Calculations on zincblende GaN [F-43m] (+1.5% [111] uniaxial strain) with PET-MAD-S 1.6 (machine-learned potential) yield an average volume per atom of 11 A^3/atom. In the lab, unstrained GaN (P63mc) shows a volume of 11.52 Å³/atom (diffraction). Calculations on tetragonal TaTiRu2 [P4/mmm] (+1.5% [110]/[001] shear strain) with MACE-MPA-0 (machine-learned potential) yield an energy difference ΔE with respect to the unstrained lattice of 0.731 meV atom⁻¹ and a shear stress component of 1.032 GPa. With PBE, we obtain for trigonal MnFePtPd9 [P3m1] a D(E) averaged from about 0.4 eV below to about 0.4 eV above E_F of 1.054 states/eV per atom, a near-E_F spin polarization of -22.07 % and a highest spin magnetic moment among all atomic sites of 3.982 Bohr magnetons. Calculations on a 2D sheet of SnSTe with PBEsol yield a D(E) averaged from about 0.2 eV below to about 0.2 eV above E_F of 0.618 states/eV per atom. With PBE, we obtain for rhombohedral BAlSb2 [R3m] (biaxially strained by +0.5% in the (0001) plane) an energy difference ΔE with respect to the unstrained lattice of 0.500 meV atom⁻¹ and a mean in-plane stress (negative in compression) of 0.646 GPa. Calculations on orthorhombic TaCl2I2 [Immm] with LDA yield a computed VBM–CBM gap of 1.0 eV. With r²SCAN, we obtain for rhombohedral AuAgAl [R3m] a D(E) averaged from about 0.2 eV below to about 0.2 eV above E_F of 0.265 states/eV per atom. Calculations on orthorhombic Zr3SiO8 [Immm] with SCAN yield a m_h* (harmonic average over directions) of 1.735 m_0. Calculations on W3MoSe8 [Pmm2] (-3% uniaxial strain along [010]) with HSE06@PBE yield a computed direct band gap of 1.452 eV. Calculations on ReAg2Cl6 [R-3] (-2.4% biaxial strain in the (0001) plane) with rev-vdW-DF2 yield an out-of-plane strain normal to (0001) of 2.464 %. With MACE-MPA-0+D3(BJ) (machine-learned potential), we obtain for orthorhombic ordered PbZr0.5Ti0.5O3 [Pmm2] a formation enthalpy of -2.6 eV atom⁻¹. Calculations on monoclinic Na5MnO5 [C2/c] (magnetic ordering: ferromagnetic) with PBE+U yield a highest spin magnetic moment among all atomic sites of 2.314 Bohr magnetons. With PBEsol, we obtain for orthorhombic SiC [Imm2] a formation enthalpy of 0.3 eV atom⁻¹. As measured, SiC (phase not stated) has a formation enthalpy of -66.2 kJ/mol (298 K). Calculations on Ni2InAs [Pmn21] with PET-OMat-S (machine-learned potential) (remark: without LO-TO splitting) yield an ω_max(Γ) of 271 cm-1. With PBE+SOC, we obtain for a 2D sheet of ZrSSe a VBM depth below vacuum of 5.7 eV. Calculations on NiAs-type MoN [P63/mmc] (-4.5% [1-100] uniaxial strain) with LAK yield a D(E) averaged from about 0.2 eV below to about 0.2 eV above E_F of 0.477 states/eV per atom and a mean carrier speed at the Fermi energy of 6.865 10⁵ m/s.